DFT results

We ran HSE on the (001) face of Ca₃InN₃ [Cmcm] (7.5 Å thick) and found that its calculated band gap Eg is 1.2 eV.
We ran HSE on a (010) film of Ru2CuAl3 (about 12 Å thick ({110} on the underlying cubic axes), with Co for the outermost Ru) and found that its calculated band gap Eg is 0.0 eV.
We ran N12 on Ga₂Al₃Sb₂P₃ [Cm] and found that its calculated band gap Eg is 0.7 eV.
We ran r²SCAN+D3(BJ)-ATM on ZrS₂I₂ [P-1] and found that its calculated band gap Eg is 1.5 eV.
We ran HISS on the (10-10) face of SrNi₃Ge₂ [P6₃/mmc] (6.9 Å thick) and found that its calculated band gap Eg is 0.0 eV.
We ran HSE on the (110) face of Sc₂PdAg [Fm-3m] (4.7 Å thick) and found that its calculated band gap Eg is 0.0 eV.
When the (110) face of Sc₂CuSe [Cmcm] (10.8 Å thick) is calculated with rVV10, the calculated band gap Eg is 0.0 eV.
We ran HLE16 on HgZnSe₂ [I-42d] and found that its calculated band gap Eg is 1.1 eV.
When the (101) face of TlSe-type TlInTe₂ (8.1 Å thick) is calculated with DFT-LDA, the calculated band gap Eg is 0.8 eV. When bulk TlInTe2 (I4/mcm) is measured, the band gap is 0.86 eV (indirect).
We ran r²SCAN+rVV10 on a (100) film of RuB2 (about 10 Å thick, with Fe for the outermost Ru) and found that its calculated band gap Eg is 0.0 eV.
We ran HSE on Ca₄Pd₂N [I4/mmm] and found that its calculated band gap Eg is 0.0 eV.
We ran GGA-PBEsol on the (110) surface of Fe3Co2Ni3 [P4mm] (5.2 Å film) and found that its calculated band gap Eg is 0.0 eV.
When the (100) face of LaNiGe [P4/nmm] (8.4 Å thick) is calculated with r²SCAN, the calculated band gap Eg is 0.0 eV.
When a (001) film of Ra2AuO3 (about 13 Å thick (on the ordered crystal's own axes), with Sr for the outermost Ra) is calculated with TM, the calculated band gap Eg is 0.0 eV.
When Y₄Co₄Ga [C2/m] is calculated with r²SCAN, the calculated band gap Eg is 0.0 eV.
When Li₂Hf₃ZrN₆ [Cm] is calculated with evGW0@r²SCAN, the calculated band gap Eg is 2.8 eV.
We ran TM on BiSbSe₂Te [P2₁/m] and found that its calculated band gap Eg is 0.7 eV. Experimentally, BiSbSe2Te (alloy, R-3m) has a band gap of 0.26 eV (5 K, onset of infrared transmittance).
When the (001) face of Fe₄Co [Fmmm] (9.9 Å thick) is calculated with HSE, the calculated band gap Eg is 0.0 eV.
When the (10-10) face of Mn₅Si [P-62m] (11.0 Å thick) is calculated with GGA-PBEsol (remark: doubtful), the calculated band gap Eg is 0.0 eV.
We ran HSE on Au₂InAlTe₄ [I-42m] and found that its calculated band gap Eg is 0.3 eV.
When the (110) face of Cs₃IrH₆ [Fm-3m] (6.3 Å thick) is calculated with HISS+SOC, the calculated band gap Eg is 2.4 eV.
When NiAuTe₄ [P2/m] is calculated with GGA-PBEsol, the calculated band gap Eg is 0.0 eV.
We ran HSE on the (010) face of SnGeSeTe [R3m] (8.3 Å thick) and found that its calculated band gap Eg is 1.0 eV.
We ran HSE on the (0001) face of ScPt₃Ga₃ [R-3] (11.7 Å thick) and found that its calculated band gap Eg is 0.0 eV.
We ran HSE on a (11-20) film of CoNiCu3 (about 7 Å thick, with Ru for the outermost Co) and found that its calculated band gap Eg is 0.0 eV.
When Hf₂WTiC₄ [R3m] is calculated with HSE, the calculated band gap Eg is 0.0 eV.
When the (110) face of α-NaVO₃ (13.8 Å thick) is calculated with HSE, the calculated band gap Eg is 4.6 eV. In the lab, bulk NaVO3 (C2/c) shows a band gap of 3.1 eV (powder, 295 K, diffuse reflectance).
When the (10-10) face of TaMnGe [P-62m] (11.1 Å thick) is calculated with r²SCAN, the calculated band gap Eg is 0.0 eV.
When the (100) surface of TiNi2Al5 [I4/mmm] (7.8 Å film) is calculated with HSE, the calculated band gap Eg is 0.0 eV.
We ran r²SCAN+D3(BJ)-ATM on Ti2TaGe2 [P4/mbm] and found that its calculated band gap Eg is 0.0 eV.
When a film with its surfaces parallel to the (101) planes of Nb₄CrSi₃ (roughly 9 Å in thickness, outermost Nb sites occupied by Ta) is calculated with HSE, the calculated band gap Eg is 0.0 eV.
When Ca₃SnSe₄ [P4/mmm] is calculated with HSE, the calculated band gap Eg is 0.7 eV.